Compound  Symmetry  Functional  Bulk elastic modulus [GPa]  observed
hexagonal molybdenum phosphide  -  PBE  220  bulk modulus 213 GPa (WC-type hexagonal, powder, 300 K, high-pressure synchrotron XRD)
NbO6Sr2Zr  P4/mmm, No. 123  MACE-MPA-0 (machine-learned potential)  159  -
BiClCuP  Pmn21, No. 31  PW91  28  -
CuNb2Ru  P4mm, No. 99  PET-OMat-S (machine-learned potential)  192  -
1T-zirconium ditelluride  -  rVV10  30  -
Ca2OSb2Sr2  Imm2, No. 44  r2SCAN  44  -
O6PbSn2Sr  P4/mmm, No. 123  MACE-MPA-0 (machine-learned potential)  141  -
YAl2  Fd-3m  MACE-MPA-0 (machine-learned potential)  71  bulk modulus 80 GPa